compound & symmetry & theory & remark & result & measured \\
\hline
monoclinic GeAs & C2/m & HSE06 & - & calculated band gap 0.74 eV & band gap 0.8 eV (monoclinic layered, single crystal, 77 K, scanning tunnelling spectroscopy) \\
Tm-Zr-Pd-Sn compound TmZrPd$_{4}$Sn$_{2}$ & P4/mmm & PBE & 4f moments left out & magnetic moment per atom 0.00 μB/atom & - \\
LiAgHgO2 & Cc & r²SCAN & - & average volume per atom 15.6 A^3/atom & - \\
CuIrS$_{3}$ (copper iridium sulfide) & P3m1 & r²SCAN & - & shear modulus 59 GPa; E-modulus 153 GPa & - \\
Y-Ni-In compound YNiIn & P$\bar{6}$2m & r²SCAN & - & shear modulus 33 GPa; E-modulus 88 GPa & - \\
NaSO$_{3}$F·H$_{2}$O & Cc & r2SCAN+rVV10 & - & ρ$_{calc}$ 2.22 g/cm3; energy relative to competing phases 27 meV per atom; energy of cohesion 4.00 eV/atom & - \\
NaFe$_{2}$O$_{4}$ (sodium iron oxide) & P2$_{1}$/m & r²SCAN & the magnetic order is undecided & largest atomic magnetic moment 3.68 Bohr magnetons; μ_0M_s 0.00 T; modulus of the electron spin polarization P(E$_{F}$) 0.0 %; ferromagnetic stabilization energy relative to the lowest competing magnetic order -91 meV per magnetic atom & - \\
Li-Ba-Sr compound Li$_{12}$BaSr$_{4}$ & P$\bar{6}$m2 & r²SCAN & - & ρ$_{calc}$ 1.69 g/cm3; energy of cohesion 1.63 eV/atom; density of states at the Fermi energy 0.702 per eV per atom & - \\
NaCl-type cadmium(II) sulfide & - & r2SCAN+rVV10 & - & B$_{0}$ 86 GPa & CdS (wurtzite, P63mc): bulk modulus 62 GPa (298 K) \\
TaOsB (tantalum osmium boride) & Pmma & PBE & - & enthalpy of formation -0.54 eV/atom & - \\
Pb2ZnF6 & I4/mmm & PBE0 & - & enthalpy of formation -2.41 eV/atom & - \\
Li2FeVO4 & Imm2 & HSE06 & - & largest atomic magnetic moment 3.98 Bohr magnetons; μ_0M_s 0.00 T; ferromagnetic stabilization energy relative to the lowest competing magnetic order -110 meV per magnetic atom & - \\